Computed values

HSE06+D3 predicts that solid hydrogen peroxide (HO) has a theoretical band gap of 7.28 eV.
HISS+SOC predicts that cubic Al2ScZn (F-43m, no. 216) has a theoretical band gap of 0.00 eV.
DFT (r2SCAN) predicts that rhombohedral ordered Sc0.5Al0.5N (R3m, no. 160) (+2% biaxial strain in the (0001) plane) has a theoretical band gap of 3.34 eV.
rVV10 predicts that monoclinic MoTiSe2Te2 (P2/m, no. 10) (on the lattice of HfTiSe2Te2) has a theoretical band gap of 0.00 eV.
rev-vdW-DF2 gives tetragonal Zr2Nb2Zn (I4/mmm, no. 139) a theoretical band gap of 0.00 eV.
r2SCAN+D3(BJ) gives monoclinic ordered In0.5Ga0.5S0.5Se0.5 (Cm, no. 8) (-2.25% biaxial strain in the (001) plane, other dimensions held) a theoretical band gap of 1.60 eV.
GW (G0W0@HSE06) predicts that iridarsenite (IrAs2) (P21/c) has a theoretical band gap of 1.37 eV. Measurements on it find an optical gap of 1.0 eV (arsenopyrite type, powder, 298 K, approximate value, diffuse reflectance).
HSE06@PBE gives vacancy-ordered double perovskite Cs2TeCl6 a theoretical band gap of 3.46 eV. As measured, it has an optical gap of 3.15 eV (powder, 300 K, UV-vis absorption).